With r2SCAN, we obtain for MgH2 [Pnma] (remark: without LO-TO splitting) a highest optical phonon frequency at Γ of 1304 cm^-1.
With PET-MAD-S 1.6+D3(BJ) (machine-learned potential), we obtain for SrAl2S2Se2 [Cccm] (remark: without LO-TO splitting) a highest optical phonon frequency at Γ of 499 cm^-1.
With PBEsol, we obtain for WRu2Ni [P4/mmm] (-1% uniaxial strain along [001]) (remark: without LO-TO splitting) a highest optical phonon frequency at Γ of 236 cm^-1.
With HSE06, we obtain for TiPtCuIn [F-43m] (remark: without LO-TO splitting) a highest optical phonon frequency at Γ of 207 cm^-1.
Calculations on AgAlSiS4 [I-4] (+1% biaxial strain in the (001) plane, other dimensions held) with r2SCAN (remark: without LO-TO splitting) yield a highest optical phonon frequency at Γ of 519 cm^-1.
With LDA, we obtain for YCuSe2 [C2/m] (remark: without LO-TO splitting) a highest optical phonon frequency at Γ of 220 cm^-1.
Calculations on Cs2ZnF5 [P4/mmm] (-1% biaxial strain in the (001) plane) with MACE-MPA-0 (machine-learned potential) (remark: without LO-TO splitting) yield a highest optical phonon frequency at Γ of 450 cm^-1.
Calculations on CaSnTe2 [P4/mmm] with SOGGA11 (remark: without LO-TO splitting) yield a highest optical phonon frequency at Γ of 195 cm^-1.
Calculations on Mo2WRu3Ni6 [C2/m] with PET-OMat-S (machine-learned potential) (remark: without LO-TO splitting) yield a highest optical phonon frequency at Γ of 247 cm^-1.
With HSE06, we obtain for BeSnGe2P4 [I-4] (remark: without LO-TO splitting) a highest optical phonon frequency at Γ of 548 cm^-1.
With CAM-B3LYP, we obtain for Cs2Pb2I2Cl3Br [Amm2] (+3.6% shear strain between [100] and [001]) (remark: without LO-TO splitting) a highest optical phonon frequency at Γ of 214 cm^-1.
Calculations on 2H-SiGe with AM05 (remark: without LO-TO splitting) yield a highest optical phonon frequency at Γ of 410 cm^-1. Experimentally, Si0.5Ge0.5 (diamond-type random alloy, Fd-3m) has a highest zone-centre phonon of 490 cm⁻¹ (film, 300 K, Raman scattering).
Calculations on LaAlTe2 [Pm] (-2.4% uniaxial strain along [001]) with r2SCAN (remark: without LO-TO splitting) yield a highest optical phonon frequency at Γ of 288 cm^-1.
With r2SCAN, we obtain for Y6MoO12 [R-3] (+3% uniaxial strain along [11-20], other dimensions held) (remark: without LO-TO splitting) a highest optical phonon frequency at Γ of 747 cm^-1.
With MACE-MPA-0 (machine-learned potential), we obtain for CuAlSnS4 [I-4] (on the lattice of CuAlSnSe4) (remark: without LO-TO splitting) a highest optical phonon frequency at Γ of 345 cm^-1.
With PBEsol, we obtain for SrBaO4 [C2] (on the lattice of SrCaO4) (remark: doubtful: this method may have relaxed the cell to another structure than the given one; without LO-TO splitting) a highest optical phonon frequency at Γ of 992 cm^-1.